First-principles data

formula & symmetry & system & theory & remark & result & experiment \\
\hline
spinel GeNi2O4 & - & (001) in-plane biaxial strain of +1.5%, no out-of-plane cell relaxation & PBEsol0 & - & maximum spin magnetic moment on a single atom 1.708 μ_B & unstrained GeNi2O4 (cubic, Fd-3m): ordered moment = 2.2 μB (for Ni, 4.2 K) \\
rhombohedral CHfNZr & R3m & - & MACE-MPA-0 (machine-learned potential) & - & mean atomic volume 12 A^3/atom & - \\
hexagonal F14Fe3Sr4 & P-62m & - & PBE+U & - & mean atomic volume 14 A^3/atom & - \\
monoclinic In4S3Se3 & P2/m & - & r²SCAN+D3(BJ) & - & lattice parameter a 6.707 Å; length of lattice vector b 3.876 Å; unit-cell edge length c 9.346 Å; theoretical density 5.416 g/cm3; average distance from each atom to its closest neighbor 2.614 Å; lattice angle β of the conventional cell 91.00 degrees & - \\
B1 BrNa & - & - & HSE06 & - & calculated band-gap energy 5.3 eV & band gap = 7.5 eV (NaCl structure, approximate value) \\
Co2Ge & Pnma & -2% biaxial strain in the (010) plane & PBEsol & doubtful & strain energy per atom 10.19 meV per atom & - \\
trigonal AlAsIn3N3 & P3m1 & - & PBEsol & - & mean atomic volume 17 A^3/atom & - \\
orthorhombic MgO5Sb2 & Cmcm & - & LDA & - & DOS within ~0.4 eV of EF 0.212 states/eV per atom & - \\
Cs3NbO8 & I-42m & - & vdW-DF-cx & - & Hill shear modulus 13.14 GPa; VRH-averaged elastic modulus E 34.72 GPa; second-order elastic constant C11 68.35 GPa; second-order elastic constant C12 25.40 GPa; second-order elastic constant C13 16.11 GPa & - \\
Hf4NbN5 & I4/mmm & -2.4% biaxial strain in the (100) plane & PBE & - & unit-cell edge length c 22.11 Å; theoretical density 13.04 g/cm3; average distance from each atom to its closest neighbor 2.198 Å; minimum distance from N to its nearest neighbors 2.156 Å; distance from N to its farthest first-shell neighbor 2.249 Å; strain perpendicular to the (100) plane 1.922 % & - \\
Ba2CaTi3O9 & Amm2 & - & PBEsol & doubtful: it includes the strain energy of another functional's geometry & E_form -3.2 eV per atom & - \\
tetragonal CaO3Os & I4/mcm & - & PBE & - & lattice parameter a 5.612 Å; unit-cell edge length c 7.650 Å; theoretical density 7.673 g/cm3; average distance from each atom to its closest neighbor 2.066 Å & - \\
rhombohedral Mg2O5Zn3 & R-3m & P = 3 GPa & rigid-ion Morse (force field) & - & mean atomic volume 9 A^3/atom & - \\
VPt2S6 & C2/m & on the lattice of VPt2Se6 & PBE+D3(BJ) & - & net magnetization 0.1 μB/atom & - \\
monoclinic HfO8Ta2Ti & Pm & P = 8 GPa & MACE-MPA-0 (machine-learned potential) & - & mean atomic volume 11 A^3/atom & - \\
trigonal Cd2Se2SnTe & P3m1 & P = 3 GPa & SevenNet-0 (machine-learned potential) & - & mean atomic volume 25 A^3/atom & - \\
trigonal Al2NP & P3m1 & - & PET-OMat-S (machine-learned potential) & - & second-order elastic constant C44 52.57 GPa; Poisson's ratio (Voigt–Reuss–Hill average) 0.281; Vickers hardness HV from an empirical formula 8.805 GPa; polycrystalline longitudinal sound velocity 8.432 km/s; aggregate shear-wave velocity VS 4.653 km/s; θD from elastic constants 622.5 K & - \\
B1 CrN & - & - & PET-OMat-S (machine-learned potential) & not the ground state & incompressibility 196 GPa & bulk modulus = 257 GPa (powder, 300 K, synchrotron X-ray diffraction in a large-volume press) \\
In4PO4I & C2/m & - & r²SCAN & - & theoretical density 5.981 g/cm3; average distance from each atom to its closest neighbor 2.260 Å; lattice parameter a 12.94 Å; length of lattice vector b 3.707 Å; unit-cell edge length c 8.255 Å; lattice angle β of the conventional cell 107.3 degrees & - \\
hexagonal PbSe2Ta & P-6m2 & - & LDA & - & mean atomic volume 23 A^3/atom & volume = 23.96 Å³/atom (diffraction) \\
monoclinic Ca2O6SbV & P21/c & - & PBE & - & DOS within ~0.4 eV of EF 0.268 states/eV per atom; spin polarisation of the electronic states near the Fermi level 72.91 %; maximum spin magnetic moment on a single atom 1.487 μ_B & - \\
In7GaPSb7 & Cm & - & PET-OMat-S (machine-learned potential) & - & incompressibility 39 GPa & - \\
AlH3 & Pnnm & -1% uniaxial strain along [100] & RPBE & - & strain energy per atom 0.468 meV per atom; uniaxial stress (tension positive) -0.799 GPa & - \\
rhombohedral FeMn2Te3 & R-3c & (0001) in-plane biaxial strain of -3% & PBEsol & - & lattice parameter a 6.892 Å; unit-cell edge length c 15.84 Å; theoretical density 8.387 g/cm3; average distance from each atom to its closest neighbor 2.636 Å; minimum distance from Te to its nearest neighbors 2.636 Å; distance from Te to its farthest first-shell neighbor 2.676 Å & - \\